Calculated properties

| compound | symmetry | lab value | functional | remark | highest zone-center phonon frequency [cm⁻¹] |
|---|---|---|---|---|---|
| CsN2 | I4/mmm | - | DFT (PBEsol) | without LO-TO splitting | 1978 |
| wurtzite InSb | P63mc | InSb (F-43m): highest zone-centre phonon 184.8 cm⁻¹ | PET-OMat-S (machine-learned potential) | without LO-TO splitting | 163 |
| ordered Sn0.375Si0.125Ge0.5 | P3m1 | - | DFT (PBE) | without LO-TO splitting | 344 |
| HfSiCSn | Pmm2 | - | MACE-MPA-0 (machine-learned potential) | without LO-TO splitting | 568 |